Simulation summary

crystal & symmetry & case & functional & remark & result & experimental value \\
\hline
AlRh$_3$V$_4$O$_{16}$ & C2/m, No. 12 & - & DFT (r2SCAN) & - & energy of formation -2.10 eV/atom & - \\
Th$_2$COSe & P3m1, No. 156 & - & r2SCAN+rVV10 & - & energy of formation -2.20 eV/atom & - \\
Zn impurity in GaN & - & - & VASP (PBE+U) & - & barrier to hole capture 0.0383 eV; log10 of the hole capture coefficient -4.74 cm³/s & - \\
Ba$_2$ZnBi$_2$ & Ibam, No. 72 & - & r2SCAN+rVV10 & - & volume 37.2 Å³/atom & volume 36.96 Å³/atom (200 K, diffraction) \\
Heusler LuNi$_2$Sn & Fm$\bar{3}$m, No. 225 & - & DFT (r2SCAN) & - & net moment 0.00 μB/atom & - \\
rock-salt BaO & Fm-3m & - & DFT (r2SCAN) & - & mean surface energy of the equilibrium shape 0.39 J/m²; share of the equilibrium shape on its main form of face 100 %; flatness of the equilibrium shape 1; elongation of the equilibrium shape 1; sphericity of the equilibrium shape 0.81; formation energy of a 5 nm particle -2.681 eV per atom & - \\
germanium disulfide & P4$_2$/nmc, No. 137 & (001) surface & band alignment in G0W0 (on r2SCAN's bands) & - & ionisation energy by G0W0 7.00 eV; electron affinity by G0W0 at the most stable face 4.23 eV & - \\
B$_2$AsP & Pna2$_1$, No. 33 & - & r2SCAN+rVV10 & - & energy of formation -0.29 eV/atom & - \\
NdRh2In7 & I4/mmm & - & DFT (r2SCAN) & - & density 8.36 g/cm³; energy above competing phases 35 meV/atom; states at Fermi level 0.48 per eV per atom & - \\
Tm$_2$TeS$_2$ & Immm, No. 71 & - & the Hubbard-I limit (on PBEsol, with multiplets scaled to measurement) & - & f ion's valence in the Hubbard-I limit 3; energy to bring an electron from the filled bands into the f shell, in the Hubbard-I limit 3.1 eV & - \\
Li$_3$Sc(BO$_3$)$_2$ & P2$_1$/c, No. 14 & - & DFT (r2SCAN) & - & density 2.65 g/cm³; energy above competing phases -5 meV/atom; cohesive energy 5.98 eV/atom & - \\
dolomite-type barium titanium borate & R$\bar{3}$, No. 148 & (10$\bar{1}$4) surface & r2SCAN+rVV10 & - & surface energy 0.79 J/m2 & - \\
Cd$_2$OCl$_2$ & P$\bar{3}$m1, No. 164 & (0001) surface & r2SCAN+rVV10 & - & ionization energy 7.92 eV & - \\
ThRh & Pm-3m & (310) surface & r2SCAN+rVV10 & - & surface energy 1.33 J/m2 & - \\
RbBiO2 & C2/c & - & DFT (r2SCAN) & - & net moment 0.00 μB/atom & - \\
antimony in silver at −0.5 GPa and 415 °C & - & - & DFT (PBEsol) & positive pressure is hydrostatic tension & solute-vacancy binding energy 0.225 eV; exchange barrier 0.515 eV; attempt frequency 2.10 THz & - \\